Computed values

Compound	Symmetry	System	Theory	Remark	Result	lab value
AuRb<sub>2</sub>H<sub>5</sub>	No. 107	-	r2SCAN	-	lowest optical phonon at the zone centre (negative if imaginary) 63.52 cm⁻¹	-
Al<sub>2</sub>Pd	No. 189	-	HSE03	-	density of states within about 0.2 eV of the Fermi level 0.291 states/eV per atom	-
MoW<sub>3</sub>Se<sub>2</sub>Te<sub>6</sub>	No. 156	-1.2% strain applied along the [1-100] axis	rVV10	without LO-TO splitting	highest zone-center phonon frequency 276 cm⁻¹	-
Bi2Te3-type indium(III) telluride	No. 166	+4.5% strain applied along the [11-20] axis	r2SCAN+D3(BJ)	-	volume 31.3 Å³ per atom	unstrained In2Te3 (F-43m): volume 35.18 Å³/atom (diffraction)